Simulation summary

formula & space group & case & experiment & theory & remark & result \\
\hline
zinc-blende GaP & F-43m & (110) surface, 7.7 Å film & ionisation energy 6.01 eV ((110) face) & RPBE & - & E$_{vac}$ − E$_{VBM}$ 5.25 eV \\
YAl$_2$N$_3$ & No. 36 & (110) facet, 10.0 Å thick film & - & PBEsol & - & E$_{vac}$ − E$_{VBM}$ 3.80 eV \\
Ti2CN & P4/mmm & O substituting for N, 25% O & - & r2SCAN & - & electronic DOS in a window of about ±0.4 eV centered on the Fermi energy 0.318 states/eV per atom \\
GeBi$_2$Te$_4$ & No. 160 & - & GeBi2Te4 (R-3m): formation enthalpy -114 kJ/mol & LDA & doubtful: it includes the strain energy of another functional's geometry & heat of formation -0.12 eV atom⁻¹ \\
barium tritelluride & No. 113 & (100) facet, 4.0 Å thick film & - & PBE & - & electron affinity χ 2.93 eV \\
Si$_4$GeC$_3$ & No. 215 & germanium-site arsenic, site fraction 1/4 & - & LDA & doubtful: it includes the strain energy of another functional's geometry & substitution energy E$_{sub}$ -1.28 eV \\
Zr$_8$SiCN$_6$ & No. 12 & - & - & AM05 & - & computed band-gap energy 0.00 eV \\
Hf2Se3S & Cm & sheet, 3 layers & bulk Hf2Se3S (alloy, P-3m1): band gap 1.35 eV (300 K, optical absorption edge) & PBEsol & - & computed direct gap E$_g$,dir 0.347 eV \\
Fe$_9$Co$_7$ & No. 221 & iron-site ruthenium (next to 8 Fe), x_Ru = 11.1% & - & PBEsol & doubtful & electronic DOS in a window of about ±0.4 eV centered on the Fermi energy 0.837 states/eV per atom \\
Al$_2$PSb & No. 156 & (11-20) facet, 6.1 Å thick film & - & PBEsol & - & surface energy per unit area 0.63 J m-2 \\
In$_3$P$_2$Sb & No. 156 & (11-20) facet, 6.6 Å thick film & - & PBE & - & electron affinity χ 4.39 eV \\
HfZr$_2$TiO$_8$ & No. 82 & - & - & r²SCAN+D3(BJ)-ATM & - & heat of formation -3.66 eV atom⁻¹ \\